Simulation summary

According to PET-OMat-S (machine-learned potential), W<sub>2</sub>TaC<sub>3</sub> (P-6m2) has a volume per atom of 10.9 Å³/atom.

According to optB88-vdW, a nanosheet of ordered AlSe<sub>0.5</sub>S<sub>0.5</sub> (P6<sub>3</sub>mc) (2-layer stack) has an effective mass of electrons of 0.51 mₑ.

At the PET-OMat-S (machine-learned potential) level, TiCrC2 (R-3m) shows a Hill shear modulus of 166.3 GPa, an aggregate Young's modulus Y (VRH) of 402.7 GPa, an elastic stiffness constant C<sub>11</sub> of 439.8 GPa, an elastic stiffness constant C<sub>12</sub> of 116.7 GPa, an elastic stiffness constant C<sub>13</sub> of 133.3 GPa and an elastic stiffness constant C<sub>33</sub> of 440.6 GPa.

At the revTPSS level, a neutral vacancy on the germanium sublattice (site 1 of 3) in Sn<sub>5</sub>SiGe<sub>6</sub> (P31m) (36-atom host supercell, chemical potentials taken from the elemental phases) (remark: doubtful: it includes the strain energy of another functional's geometry) shows an E<sub>form</sub> of 1.77 eV.

According to PBE, substitutional cadmium on the aluminum site in AlScLa<sub>2</sub>O<sub>6</sub> (R-3) (1 out of 4) has a net spin magnetisation per cell of 1 μ_B and a largest atomic spin magnetic moment of 0.126 μ_B.

According to PBE, the (010) surface of AlGaInP<sub>3</sub> (Cm) (d<sub>slab</sub> = 6.0 Å) has a mean nearest-neighbour distance of 2.391 angstrom, a slab thickness between the outermost nuclei of 4.546 angstrom and a separation of the closest pair of atoms of 2.334 angstrom.

At the PBE level, the (11-20) surface of ordered In<sub>0.5</sub>Al<sub>0.5</sub>N (P3m1) (d<sub>slab</sub> = 8.3 Å) shows a CBM depth below vacuum of 4.33 eV.

According to PBE, the (100) surface of CuLaSbO (P4/nmm) (d<sub>slab</sub> = 4.1 Å) has a vacuum work function of 4.40 eV.

According to r2SCAN, the (010) surface of anduoite (ruthenium diarsenide) (d<sub>slab</sub> = 6.2 Å) has a CBM depth below vacuum of 4.85 eV.

At the PBE level, the (100) surface of Ga<sub>2</sub>InAs<sub>3</sub> (I-4m2) (d<sub>slab</sub> = 4.2 Å) shows a theoretical lowest direct bandgap of 1.166 eV.

At the r2SCAN+D3(BJ) level, a neutral lead-on-bismuth antisite (site 1 of 2) in kochkarite (Bi<sub>4</sub>PbTe<sub>7</sub>) (supercell of 36 atoms) shows a theoretical widest gap in the density of states around E<sub>F</sub> of 0.489 eV and a theoretical energy separation between the highest filled and lowest empty states of 0.000 eV. Experimentally, undoped Bi4PbTe7 (P-3m1) has a band gap of 0.2 eV.

At the PBE level, TiTaNbC3 (P3m1) shows a DOS within ~0.4 eV of E<sub>F</sub> of 0.316 states/eV per atom.

At the LDA level, a nanosheet of MoSeTe (P-3m1) (number of layers: 1) (remark: doubtful) shows an effective mass of electrons of 0.58 mₑ.

According to PBE, a film, in (111) orientation, of ZnLi (~14 Å thick, outermost Li replaced by Pd) (remark: doubtful) has a DOS within ~0.2 eV of E<sub>F</sub> of 0.309 states/eV per atom.

At the r2SCAN level, Nb<sub>2</sub>CAs MAX phase shows a cell length a of 3.342 angstrom and a cell length c of 11.89 angstrom. Measurements on Nb2CAs (P63/mmc) find a = 3.31, c = 11.9 Å (MAX phase).

At the MACE-MPA-0 (machine-learned potential) level, a neutral O vacancy (site 4 of 4) in SrSc2ZrO6 (Pmc21) (40-atom cell, from the pure elements) shows an E<sub>form</sub> of 5.51 eV.

According to LAK, InAlSb2 (P-4m2) (under -2.25% of biaxial strain in the (001) plane) has a theoretical widest gap in the density of states around E<sub>F</sub> of 1.054 eV and a theoretical energy separation between the highest filled and lowest empty states of 1.054 eV.

At the WC level, substitutional selenium on the antimony site (site 2 of 7) in AlGa<sub>4</sub>In<sub>2</sub>Sb<sub>7</sub> (R3m) (14.3% Se-doped) shows a theoretical energy separation between the highest filled and lowest empty states of 0.000 eV.

At the LDA level, substitutional tin on the aluminum site (site 2 of 4) in ordered AlAs<sub>0.875</sub>Sb<sub>0.125</sub> (C2) (1 out of 16) (remark: doubtful: it includes the strain energy of another functional's geometry) shows a substitutional energy of 1.72 eV.

According to r2SCAN, a sheet of Na2ReI3Br3 has a CBM depth below vacuum of 4.88 eV.

According to PBEsol, the (010) surface of brannerite-type cadmium metavanadate (C2/m) (d<sub>slab</sub> = 3.5 Å) has a theoretical lowest direct bandgap of 2.540 eV.

At the HSE06@PBE level, the (11-20) surface of hexagonal lanthanum oxysulphide (d<sub>slab</sub> = 6.0 Å) shows an E<sub>vac</sub> − E<sub>VBM</sub> of 4.68 eV.

At the HSE06 level, P substituting for O in Ti2N2O (Cmc21) (1 in 6) shows a theoretical widest gap in the density of states around E<sub>F</sub> of 1.593 eV, a theoretical energy separation between the highest filled and lowest empty states of 1.593 eV, a net spin magnetisation per cell of 1 μ_B and a largest atomic spin magnetic moment of 0.337 μ_B.

At the rev-vdW-DF2 level, a nanosheet of ordered PtS<sub>0.5</sub>Se<sub>1.5</sub> (Cm) (2-layer stack) (remark: doubtful) shows a CBM depth below vacuum of 5.15 eV.

According to bond-order (force field), the (11-20) surface of ZnCd<sub>2</sub>Te<sub>3</sub> (P3m1) (d<sub>slab</sub> = 9.1 Å) has a surface energy γ of 0.60 J/m^2.

According to PET-OMat-S (machine-learned potential), Au substituting for Mg in MgSiN2 (R-3m) (1 in 7) has a substitutional energy of 6.53 eV.

According to GLLB-SC, a nanosheet of ordered GaTe<sub>0.125</sub>Se<sub>0.375</sub>S<sub>0.5</sub> has a directionally averaged hole effective mass (harmonic mean) of 0.279 mₑ.

At the PBE level, dicesium tin hexaiodide double perovskite shows a volume per atom of 48.5 Å³/atom. Measurements on it find a volume of 43.67 Å³/atom (293 K, diffraction).

According to HSE06@PBE, InGaBAl3P6 (Cm) has a theoretical band gap of 1.21 eV.

According to HSE06@PBE, substitutional chlorine on the sulfur site (site 2 of 4) in SnZnCs<sub>6</sub>S<sub>6</sub> (Cm) (1 out of 12) has a theoretical widest gap in the density of states around E<sub>F</sub> of 1.007 eV, a theoretical energy separation between the highest filled and lowest empty states of 0.944 eV, a net spin magnetisation per cell of 1 μ_B and a largest atomic spin magnetic moment of 0.170 μ_B.

According to SevenNet-l3i5 (machine-learned potential), ordered Mg<sub>0.75</sub>Cd<sub>0.125</sub>Hg<sub>0.125</sub>F<sub>2</sub> (C2/m) has a heat of formation of -3.11 eV atom⁻¹.

According to PBE, a neutral Ge interstitial in Mg2GeSiO6 (R3) (40-atom cell, from the pure elements) has an E<sub>form</sub> of 7.85 eV.